γ-stannous fluoride (+1% (001) biaxial strain) was studied in PBEsol, where its low-frequency dielectric constant equals 17.3.
Experiment gives ZnTe (F-43m) a band gap of 2.26 eV (bulk). zinc telluride (P63mc) was studied in PBE, where its theoretical band-gap energy equals 1.34 eV.
In experiments on Si (Fd-3m), the volume is 20.02 Å³/atom (298 K, diffraction). hexagonal diamond silicon (P63/mmc) was studied in LDA, where its cell volume per atom equals 19.7 Å3/atom.
Sr2HfSnO6 (Fm-3m) was studied in PBEsol (remark: doubtful), where its direction-averaged hole mass mh (harmonic mean) equals 1.189 mₑ.
NiPdSi2 (P21) (under an applied pressure of 12 GPa) was studied in PBE, where its electronic DOS g(EF) equals 0.232 states/eV per atom.
Within PET-OMAD-S (machine-learned potential), silicon carbide (P-6m2) is found to have an energy per atom referenced to form 1 in space group P63mc of 1298 meV atom⁻¹.
Within r²SCAN, a sheet of TiSnS2Se2 is found to have an E_vac − EF of 6.16 eV.
Sr5Sb3O12 (P-1) (+0.8% axial strain in the [010] direction) was studied in PBE, where its D(E) averaged from about 0.4 eV below to about 0.4 eV above EF equals 0.097 states/eV per atom, its strain energy equals 0.348 meV atom⁻¹ and its longitudinal stress in uniaxial tension (+) or compression (−) equals 1.052 GPa.
KBiTi2O6 (I-42m) was studied in PBEsol (remark: doubtful), where its conduction-band effective mass equals 1.14 mₑ.
Ga3AlB2P6 (Cm) was studied in HSE06@PBE, where its theoretical band-gap energy equals 1.58 eV.
Within PET-OMat-S (machine-learned potential), Fe3Pd2 (I4/mmm) is found to have an incompressibility of 128 GPa.
Within PBEsol+D3(BJ), InSbAl2N4 (Pm) is found to have a theoretical Eg (direct) of 1.307 eV.
Within PET-OMat-S (machine-learned potential), LiAlSn2P4 (I-4) is found to have a lowest zone-centre optic mode frequency (negative when imaginary) of 86.84 1/cm.
zinc-blende ZnS (F-43m) (-1.5% biaxial strain in the (001) plane) was studied in Stillinger-Weber (force field), where its strain energy equals 2.738 meV atom⁻¹ and its mean in-plane stress (negative in compression) equals -1.597 GPa.
cubic BTO (Pm-3m) (+2% axial strain in the [001] direction) was studied in WC (remark: doubtful), where its direction-averaged hole mass mh (harmonic mean) equals 1.161 mₑ.
Within PBEsol, MgZn3O4 (P3m1) is found to have a cell volume per atom of 11.8 Å3/atom.
YHfNO2 (Pmma) was studied in r²SCAN, where its cell volume per atom equals 13.5 Å3/atom.
In experiments on unstrained MgSiP2 (I-42d), the band gap is 2.2 eV. chalcopyrite magnesium silicon phosphide (-1.5% (001) biaxial strain) was studied in HSE06@PBE, where its theoretical Eg (direct) equals 2.182 eV.
MgCu2SiO4 (P-3m1) (under an applied pressure of 4 GPa) was studied in PBE, where its cell volume per atom equals 10.7 Å3/atom.
Experiment gives MgB2 (P6/mmm) a shear modulus of 115.3 GPa (ceramic, resonant ultrasound spectroscopy) and a Young's modulus of 272.5 GPa (ceramic, resonant ultrasound spectroscopy). Within PBEsol, AlB2-type magnesium diboride is found to have a D(E) averaged from about 0.2 eV below to about 0.2 eV above EF of 0.232 states/eV per atom, a mean Fermi speed of 8.501 10⁵ m/s, a G_VRH of 126.3 GPa, a Young's modulus (Voigt–Reuss–Hill average) of 297.0 GPa, a C11 of 439.1 GPa and a C12 of 64.16 GPa.
Within PBE, TiNbC (P3m1) (-1% (0001) biaxial strain) is found to have a length of lattice vector a of 3.056 Å, a unit cell dimension c of 4.966 Å, a mass density of 6.317 g cm⁻³, a mean NN distance of 2.143 Å, a minimum distance from C to its nearest neighbors of 2.125 Å and a maximum first-shell bond length around carbon of 2.180 Å.
LaScAl2O6 (P4/nbm) was studied in PBEsol, where its ΔHf equals -3.25 eV per atom.
Within r²SCAN, tantalum nitride (P63/mmc) is found to have a C33 of 832.7 GPa, a C44 of 279.7 GPa, a νH of 0.252, a polycrystalline longitudinal elastic wave velocity vl of 6.450 km s⁻¹, a vt (polycrystal) of 3.715 km s⁻¹ and a Debye temperature derived from elastic moduli of 555.6 K.
Within r²SCAN, chalcopyrite MgSiN2 (I-42d) (-1.2% biaxial strain in the (001) plane) is found to have a cell volume per atom of 10.5 Å3/atom.